DFT-r2SCAN gives YSc(PO4)2 (I-4m2) an E_form of -3.2 eV atom⁻¹.

DFT-r2SCAN predicts that ThCr2Si2-type SmNi2As2 has a ρ_calc of 8.52 g cm⁻³, a decomposition energy ΔE_d (compound minus competing phases) of 23 meV per atom and a Fermi-level density of states of 0.35 per eV per atom.

DFT-PBEsol predicts that 6 µm of 3C-AlGa3N4, doped to 1e16 cm⁻³ has a formation enthalpy from the binaries of 11.9 meV per atom.

VASP (mBJ) gives 0.5 µm of Ga4AsP3, doped to 1e15 cm⁻³ (remark: an upper limit) a log₁₀ tunnelling current density at breakdown of -20 A/cm².

r2SCAN+U gives potassium iron chromium oxide (K4FeCrO8) (Pmn2_1) (remark: the magnetic order is undecided) a net spin moment of 0.1 Bohr magnetons per atom.

DFT-r2SCAN predicts that Cu2MgS2 (P41212) has a volume of 20 Å³/atom.

r2SCAN+rVV10 predicts that half-Heusler MgPdSb has a computed bandgap energy of 0.0 eV.

DFT-PBE gives antiperovskite Ba3SnO an E_form of -1.4 eV atom⁻¹.

DFT-PBE gives cesium palladium phosphide (CsPd2P2) (I4/mmm) a ρ_calc of 5.44 g cm⁻³, a decomposition energy ΔE_d (compound minus competing phases) of 35 meV per atom, a cohesive energy per atom of 3.50 eV atom⁻¹ and a Fermi-level density of states of 0.46 per eV per atom.

DFT-r2SCAN gives NiAl intermetallic (P2_13) a ρ_calc of 5.93 g cm⁻³, a cohesive energy per atom of 4.76 eV atom⁻¹ and a Fermi-level density of states of 0.274 per eV per atom. As measured, NiAl (B2, Pm-3m) has a density of 5.98 g/cm³.

Our DFT code (LDA, charged gate) gives H|Si2Ge1|H with 20×10¹² electrons per cm² a band gap change due to the Stark effect of -84 meV and a SiO₂-equivalent thickness of the total gate capacitance of 1.65 nm.

DD-r2SCANH with spin-orbit coupling gives double perovskite Sr2InTaO6 a computed bandgap energy of 6.9 eV. Experiment gives it a band gap of 3.84 eV (powder, diffuse reflectance).

DFT-r2SCAN gives BaGaO(BO3) (C2/c) an E_form of -2.7 eV atom⁻¹.

DFT-r2SCAN gives α-MoGe2 an E_form of -0.1 eV atom⁻¹.

r2SCAN+rVV10 predicts that lithium magnesium chloride (LiMgCl3) (P-31m) has a volume of 22 Å³/atom.

DFT-r2SCAN predicts that radium barium oxide (RaBaO2) (P-3m1) has an E_b (hydrogenic acceptor) of 4.57 meV, an a_B* of a hydrogen-like acceptor of 15.2 Å, a donor level depth E_C − E_D (hydrogenic model) of 1.34 meV, a hydrogenic donor radius of 56.3 Å and an effective static dielectric constant seen by a point charge of 100.2.

DFT-r2SCAN predicts that actinium technetium silicide (AcTcSi) (P4/nmm) has a volume of 24 Å³/atom.

DFT-HSE06 gives thallium aluminum fluoride (TlAlF4) (P4/mmm) a computed E_g (direct) of 5.54 eV.

r2SCAN+rVV10 gives hexagonal YAlO3 an E_form of -3.6 eV atom⁻¹. Experimentally, YAlO3 (perovskite, Pnma) has a formation enthalpy of -1813.4 kJ/mol (298 K).

DFT-PBE predicts that europium lead arsenide (EuPb2As2) (P-3m1) has an E_form of -0.6 eV atom⁻¹.

r2SCAN+rVV10 gives CeSbH (P6_3/mmc) a net spin moment of 0.0 Bohr magnetons per atom.

VASP (PBEsol, Makov-Payne) predicts that threefold vacancy beside Ti in HfO2 at Δμ(O) = −4 eV has a thermal depth of the first trapped electron of 1.45 eV, an E_relax for the first trapped electron of 0.955 eV, an optical ionisation energy of the first captured electron of 2.40 eV, an effective correlation energy U of 0.344 eV and a binding energy of 0.485 eV.

DFT-r2SCAN gives rubidium yttrium zinc selenide (RbYZnSe3) (Cmcm) a volume of 29 Å³/atom.

DFT-r2SCAN predicts that the (211) surface plane of 3C-Ag has a specific surface energy of 1.0 J/m^2. As measured, Ag (Fm-3m) has a mean surface energy of 1.1 J/m².

r2SCAN+rVV10 gives thorium arsenide (ThAs2) (Pnma) an E_form of -1.2 eV atom⁻¹.

the study of a defect (r2SCAN+rVV10, against HSE06's band edges) gives H in an interstitial position in calcium bismuth selenide (Ca4Bi2Se) (Cc) a defect formation energy (DFE) with E_F at the center of the band gap, under defect-favoring growth conditions of 0.50 eV.

DFT-HSE06 gives PbZrO3 (R3c) a computed bandgap energy of 4.1 eV.

RPBE gives Pt/Ir/Au(111) (ε = +1.7%, T = 70 °C, p = 100 Pa) a lowest exchange energy E_ex with the second layer of 0.11 eV, an energy barrier for O + H of 1.03 eV and a barrier height for OH + H of 0.70 eV.

HSE06, with the vacuum from r2SCAN+rVV10 gives the (001) surface plane of RhOF (Pmmn) an IP (HSE06, most stable facet) of 8.15 eV and a HSE06 electron affinity of 6.04 eV.

DFT-PBE predicts that LiSrPt intermetallic (P6_3/mmc) has a ρ_calc of 6.89 g cm⁻³, a cohesive energy per atom of 3.51 eV atom⁻¹ and a Fermi-level density of states of 0.53 per eV per atom.

DFT-r2SCAN gives Cd2(SO4)(OH)2 (C2/c) a volume of 12 Å³/atom.

DFT-r2SCAN predicts that thorium platinum germanide (ThPt3Ge) (P4mm) has a volume of 19 Å³/atom.